Simulation summary

Hg3Te4Tl2 (space group C2/c) was studied in an optimally tuned hybrid (PBE-based), where its tuned SR EXX fraction equals 24.5 % and its spread of the Wannier function used for tuning equals 4.40 Å².
Within HSE06, BaCl2F7 (space group P1) is found to have a calculated electronic band gap of 4.71 eV.
Within r²SCAN+rVV10, La2O5Sn (space group P21/c) is found to have a calculated electronic band gap of 2.90 eV.
GeS2Sn (space group P21) was studied in HSE06 with spin-orbit coupling, where its ΔE_g (smallest vertical gap minus band gap, HSE06 with SOC) equals 0.10 eV and its E_g(HSE06) − E_g(HSE06+SOC) equals 0.06 eV.
BCW (space group Pnma) was studied in r2SCAN, where its net magnetic moment μ equals 0.00 μB per atom.
Fe4LiNa3O12 (space group R-3) was studied in r2SCAN, where its atomic volume equals 10.5 Å^3/atom.
Within r2SCAN, Fe3Co2Si2 (space group P-4m2) is found to have a formation enthalpy of -0.24 eV/atom.
Within HSE06, N2SiYb (space group P21/c) is found to have a calculated direct gap E_g^dir of 2.77 eV.
Within r²SCAN+rVV10, Se3TeV2 (space group Pm) is found to have a mass per unit volume of 5.89 g/cm3, a ΔE vs. competing phases of 76 meV atom⁻¹, a cohesive energy per atom of 4.16 eV/atom and a DOS(E_F) of 0.40 per eV per atom.
Fe3GaK4O8 (space group P21/c) was studied in r²SCAN+U (remark: the magnetic order is undecided), where its maximum local magnetic moment equals 3.73 Bohr magnetons, its J_s equals 0.00 T and its energy advantage of parallel spin alignment over the best alternative arrangement equals -147 meV per magnetic atom.
A (1 0 0) slab of Mn8Ti5 (space group Cm) was studied in r2SCAN, where its surface energy equals 2.16 J m⁻².
Se3W (space group P3) was studied in r²SCAN+rVV10, where its net magnetic moment μ equals 0.00 μB per atom.
Within r2SCAN, the (131) surface of Mo3Ni2Si3 (space group Cmcm) (no spin) is found to have a work function φ of 4.85 eV.
Within r²SCAN+rVV10, In2Pt2Te5 (space group P2/m) is found to have an atomic volume of 32.3 Å^3/atom.
Within r2SCAN, CdGa2O2 (space group P21/c) is found to have a mass per unit volume of 5.96 g/cm3, a ΔE vs. competing phases of 97 meV atom⁻¹, a cohesive energy per atom of 3.80 eV/atom and a DOS(E_F) of 0.07 per eV per atom.
Within r2SCAN, In2Ge3 (space group P-3) (no spin) is found to have a calculated electronic band gap of 0.00 eV.
When FeNaO2 (Pna21) is measured, the volume is 13.60 Å³/atom (diffraction). FeNaO2 (space group P31c) was studied in r2SCAN, where its atomic volume equals 16.1 Å^3/atom.
P2PtSY2 (space group P4/nmm) was studied in r²SCAN+rVV10, where its atomic volume equals 19.7 Å^3/atom.
LuFeAl2 (space group Cmcm) was studied in r2SCAN, where its atomic volume equals 17.4 Å^3/atom.
Within r²SCAN+rVV10, NbO10V3 (space group P-4m2) is found to have a net magnetic moment μ of 0.00 μB per atom.
Be2KO5Ta (space group R3m) was studied in HSE06, where its calculated electronic band gap equals 4.83 eV.
BGeO5Sc (space group C2/c) was studied in r²SCAN+rVV10, where its formation enthalpy equals -2.74 eV/atom.
GeMo2Ti6 (space group R-3) was studied in r2SCAN (remark: the magnetic order is undecided), where its maximum local magnetic moment equals 0.41 Bohr magnetons, its J_s equals 0.24 T, its absolute DOS spin polarization at E_F equals 14 % and its energy advantage of parallel spin alignment over the best alternative arrangement equals 1 meV per magnetic atom.
AsAuSeTh3 (space group Imm2) was studied in r²SCAN+rVV10, where its formation enthalpy equals -1.34 eV/atom.
InCrBr7 (space group P-1) was studied in r²SCAN+U+rVV10, where its calculated electronic band gap equals 1.84 eV.
Within PBEsol, Co2TaZr (space group P21/m) is found to have a G-modulus of 44 GPa and an elastic modulus (E) of 123 GPa.
Within r²SCAN+U, Ni3O5Ti (space group P3) is found to have a calculated electronic band gap of 2.30 eV.
O2Sc2Sr (space group Cmmm) was studied in r2SCAN, where its calculated electronic band gap equals 0.00 eV.
Within r²SCAN+rVV10, BaBiIn (space group P3m1) is found to have a formation enthalpy of -0.77 eV/atom.
Within PBEsol+DMFT at 600 K, paramagnetic, CrNbO6V (space group P42nm) (double counting: following, kelvin: 600) is found to have a DMFT band gap in the paramagnetic phase of 0.9 eV, a largest long-time local moment (z component, paramagnetic DMFT) of 2.90 Bohr magnetons and a largest unscreened (instantaneous) local moment along one axis within DMFT of 3.07 Bohr magnetons.
Bi2Co2O5 (space group Pba2) was studied in r²SCAN+U+rVV10, where its atomic volume equals 13.3 Å^3/atom.
As measured, Fe2N (ζ, Pbcn) has a bulk modulus of 162 GPa. Within r2SCAN, ε-Fe2N is found to have a compression modulus of 171 GPa.